Simulation summary

## Hf3Si4C7 (R3m, #160)
SevenNet-0 (machine-learned potential) results
average volume per atom: 13 A^3/atom

## AuIn2 (Fm-3m, #225), -0.75% uniaxial strain along [111]
r2SCAN results
average volume per atom: 24 A^3/atom
experiment: unstrained AuIn2 (Fm-3m): volume = 22.91 Å³/atom (diffraction)

## LuAgS2 (I41md, #109)
PBEsol results
average volume per atom: 20 A^3/atom

## Ga2GeO5 (Pnnm, #58), at 5 GPa
r2SCAN results
average volume per atom: 12 A^3/atom

## Mo2Zn2C (P63/mmc, #194)
BEEF-vdW results
average volume per atom: 15 A^3/atom

## BaCaBi (P4/nmm, #129)
HSE06 results
average volume per atom: 40 A^3/atom

## C2Cl3N (P21/c, #14), at 1.5 GPa
r2SCAN+D4 results
average volume per atom: 19 A^3/atom

## MnPb2 (I4/mcm, #140)
PBEsol results
remark: not the ground state
average volume per atom: 22 A^3/atom

## Pd2AuCoSn4 (P-3m1)
mBEEF results
average volume per atom: 19 A^3/atom

## CrAl2 (Pnma, #62), spins alternating (010) planes
SOGGA results
average volume per atom: 14 A^3/atom

## ZrPdAuIn (F-43m, #216)
PET-OMat-S (machine-learned potential) results
average volume per atom: 19 A^3/atom

## Ca4NiSe6 (R-3c, #167)
PET-OMAD-S (machine-learned potential) results
average volume per atom: 23 A^3/atom

## Ga2B3NSb4 (R3m, #160)
MACE-MPA-0 (machine-learned potential) results
average volume per atom: 19 A^3/atom

## Mn3Sn2Se2 (R-3m)
PBEsol results
average volume per atom: 17 A^3/atom

## Zr4C3P (R-3m, #166)
TM results
average volume per atom: 14 A^3/atom

## Au2ZnSnS4 (P-42c, #112)
r2SCAN results
average volume per atom: 23 A^3/atom

## Ga4TiO8 (C2/m, #12)
GFN1-xTB (tight binding) results
remark: doubtful: it relaxed to a cell whose proportions differ from the given one's by over 8%
average volume per atom: 12 A^3/atom

## Zr6IrSb2 (P-62m, #189), -1.2% biaxial strain in the (0001) plane
r2SCAN results
average volume per atom: 22 A^3/atom

## In8As7Sb (P-4m2)
r2SCAN+SOC results
average volume per atom: 29 A^3/atom

## MnScSb2 (P-3m1, #164)
PET-OMat-S (machine-learned potential) results
average volume per atom: 23 A^3/atom

## ZrHfSi (I4/mmm)
WC results
average volume per atom: 19 A^3/atom

## Sr2Si3 (Cmcm, #63), -2.4% biaxial strain in the (001) plane
PET-OMat-S (machine-learned potential) results
average volume per atom: 24 A^3/atom

## Ta2WMo6 (C2/m, #12)
EAM (force field) results
average volume per atom: 16 A^3/atom

## CoNi4Cu3 (P2/m), +1% biaxial strain in the (001) plane
EAM (force field) results
average volume per atom: 11 A^3/atom

## Fe5Al3 (Cmmm), +0.75% uniaxial strain along [001]
r2SCAN results
remark: doubtful: it relaxed to a cell whose proportions differ from the given one's by over 8%
average volume per atom: 13 A^3/atom

## SnBi4S7 (Cm), -3% uniaxial strain along [100]
PBEsol results
average volume per atom: 25 A^3/atom

## Zr6NiSe2 (P-62m, #189)
PBEsol results
average volume per atom: 19 A^3/atom

## Ni (Fm-3m)
r2SCAN results
average volume per atom: 11 A^3/atom
experiment: volume = 10.94 Å³/atom (293 K, diffraction)

## ZnAl2Se2S2 (P-4, #81)
PET-OMat-S (machine-learned potential) results
average volume per atom: 23 A^3/atom

## MgHg2ZnTe4 (P-4m2, #115)
CHGNet 0.3.0 (machine-learned potential) results
average volume per atom: 34 A^3/atom

## Ba4GeBr10 (I4/m, #87)
GAM results
average volume per atom: 39 A^3/atom

## Pt7Ge4 (Imm2)
MACE-MPA-0 (machine-learned potential) results
average volume per atom: 17 A^3/atom